DFT results

PET-MAD-S 1.6 (machine-learned potential) run on B1 cesium chloride finished: volume per atom = 42.7 Å³/atom; vs measured: volume 43.24 Å³/atom (diffraction)
optB88-vdW run on Pb11Bi [Pmm2], +1.6% uniaxial strain along [001] finished: volume per atom = 33.8 Å³/atom
PET-OMat-S (machine-learned potential) run on Y₃C₂Br [P3̄m1] finished: volume per atom = 19.8 Å³/atom
DFT (LDA) run on InGaPSb [R3m] finished: volume per atom = 26.5 Å³/atom
WC run on LiH₂OCl [Cmcm], (100) in-plane biaxial strain of +1.5% finished: volume per atom = 10.9 Å³/atom; vs measured: unstrained LiH2OCl (Cmcm): volume 11.10 Å³/atom (diffraction)
PBE+D3 run on diphosphorus triselenide [P2₁/c] finished: volume per atom = 25.9 Å³/atom
DFT (r2SCAN) run on L12 AuCu₃ [Pm3̄m] finished: volume per atom = 13.1 Å³/atom; vs measured: volume 13.08 Å³/atom (diffraction)
Stillinger-Weber (force field) run on wurtzite cadmium telluride finished: volume per atom = 34.0 Å³/atom; vs measured: CdTe (F-43m): volume 34.01 Å³/atom (diffraction)
DFT (r2SCAN) run on gold [R3̄m] finished: volume per atom = 17.6 Å³/atom; vs measured: Au (Fm-3m): volume 16.88 Å³/atom (293 K, diffraction)
rev-vdW-DF2 run on B₂NP [P3m1] finished: volume per atom = 8.8 Å³/atom
SCAN run on cubic PZO finished: volume per atom = 14.3 Å³/atom; vs measured: PbZrO3 (Pbam): volume 14.27 Å³/atom (100 K, diffraction)
GFN1-xTB (tight binding) run on GeSi₃ [Fmm2] finished: volume per atom = 23.7 Å³/atom
DFT-PBE run on KLaTi2O6 [P4/mmm] finished: volume per atom = 12.2 Å³/atom
DFT-PBE run on Ga₅AsSb₄ [P4/mmm] finished: volume per atom = 23.2 Å³/atom
GFN1-xTB (tight binding) run on 2H-tungsten diselenide, (0001) in-plane biaxial strain of +1.5% finished: volume per atom = 19.3 Å³/atom; vs measured: unstrained WSe2 (P63/mmc): volume 20.26 Å³/atom (diffraction)
SevenNet-l3i5 (machine-learned potential) run on stannite-type Cu₂HgSnSe₄, uniaxial strain ∥ [001]: +4.5% finished: volume per atom = 25.8 Å³/atom; vs measured: unstrained Cu2HgSnSe4 (I-42m): volume 24.25 Å³/atom (diffraction)
DFT-PBEsol run on Nd2CuO4 [I4/mmm] finished: volume per atom = 12.7 Å³/atom; vs measured: volume 13.53 Å³/atom (diffraction)
DFT-PBE run on alpha-cesium chromium trichloride, spin-unpolarized finished: volume per atom = 27.0 Å³/atom; vs measured: CsCrCl3 (P63mc): volume 28.38 Å³/atom (diffraction)
DFT (LDA) run on Au₂Zn [Fd3̄m] finished: volume per atom = 17.7 Å³/atom
PET-OMAD-S (machine-learned potential) run on MgZnO₂ [P4̄m2] finished: volume per atom = 11.9 Å³/atom
DFT-PBE run on Na₃CuI₄ [P4̄3m] finished: volume per atom = 40.6 Å³/atom
RPBE run on fcc nickel, uniaxial strain ∥ [110]: -2.25% finished: volume per atom = 11.1 Å³/atom; vs measured: unstrained Ni (Fm-3m): volume 10.94 Å³/atom (293 K, diffraction)
PBE+U run on Eu₂Pt₆As₃ [I4₁/amd] finished: volume per atom = 19.7 Å³/atom
DFT (r2SCAN) run on Ta₂NbN₃ [P6̄2m], uniaxial strain ∥ [0001]: +3% finished: volume per atom = 11.8 Å³/atom
DFT-PBE run on Mg₄As₂S [P3m1], P3m1-type order, 50% pairs of dissimilar atoms finished: volume per atom = 27.6 Å³/atom
DFT-PBEsol run on In₆As₅Sb [Cm] finished: volume per atom = 29.3 Å³/atom
DFT (r2SCAN) run on WMoO6 [Cmm2], started as Cmm2 (form 2) finished: volume per atom = 14.1 Å³/atom
Tersoff (force field) run on C₃Si [P4̄m2], (001) in-plane biaxial strain of -2% finished: volume per atom = 8.7 Å³/atom
PET-OMAD-S+D3(BJ) (machine-learned potential) run on AuSbAsBr [R3m] finished: volume per atom = 27.3 Å³/atom
DFT-PBE run on TlReS4 [I41/amd], at 1 GPa finished: volume per atom = 29.6 Å³/atom
DFT-PBEsol run on Ti₂Ta₂Si₃Ge [Pmm2], (001) in-plane biaxial strain of +2.4% finished: volume per atom = 15.6 Å³/atom
rigid-ion Morse (force field) run on Mg5Zn2O7 [I4/mmm], -1.2% uniaxial strain along [001] finished: volume per atom = 9.3 Å³/atom